Calculated properties

1. Mo2Co3Pt in P-6m2: AM05 density of states within about 0.2 eV of the Fermi level 1.132 states/eV per atom, spin polarisation near the Fermi level -14.45 %, largest spin moment on one atom 1.224 μB
2. ZnMg2SeTe2 in I-4m2, No. 119: HISS calculated band gap 2.81 eV
3. CsCdCl3 in P63/mmc, on the lattice of FrCdCl3: WC calculated band gap 3.65 eV; vs experiment: CsCdCl3 (hexagonal perovskite, P63/mmc): optical gap = 5.13 eV (nanostructure, diffuse reflectance UV-vis)
4. RhAgK2F6 in Fm-3m, No. 225: r²SCAN+D3(BJ) energy of formation -2.24 eV/atom